crystal  symmetry  case  experiment  functional  remark  net magnetic moment μ [μ_B/atom]
VRuFe₂  P4/mmm  -  -  PBEsol  -  0.55
NbV₄Co  F4̄3m  -  -  r2SCAN+rVV10  -  0.43
Ta₂Mn₃Al  P4/mmm  ε_biax = -1.2% in the (110) plane  -  r2SCAN  -  0.78
PtCuF₄  C2/m  in the unit cell of PtAgF₄  -  WC  doubtful: the smearing may have much effect on the result  0.00
RuVO₃  R3̄  -  -  HSE06  doubtful  0.20
NiCr₂SnO₆  R3  -  -  HSE06  -  0.40
L10 CoPt  P4/mmm  -  net moment = 1.2 μB/atom  PBEsol+SOC  -  1.06
MnAs₂O₆  P3̄1m  120° spin spiral  -  PBEsol  -  0.00
Mg₆RuS₆O₂  I4/mmm  -  -  HSE06  -  0.13
Mn₂FePtPd₂  P4mm  -  -  WC  not the ground state  1.95
Fe₆GaTl  P4/mmm  ε_biax = +1.5% in the (001) plane  -  LDA  -  1.70
Fe₂Ni₉Ge  P4/mmm  -  -  BEEF-vdW  -  0.86
ZrMnZn₃Hg  R3m  under uniaxial strain of +0.8% in the [0001] direction  -  r2SCAN  -  0.33
Na₂ScRuO₆  P4/mmm  P4/mmm atomic arrangement with 33% mixed pairs  -  vdW-DF  -  0.00
Rh₄Au₂Ni₅  P1̄  -  -  LDA  -  0.23
Sr₄CrFeO₆  C2/m  under uniaxial strain of -1.6% in the [001] direction  -  PBEsol  -  0.13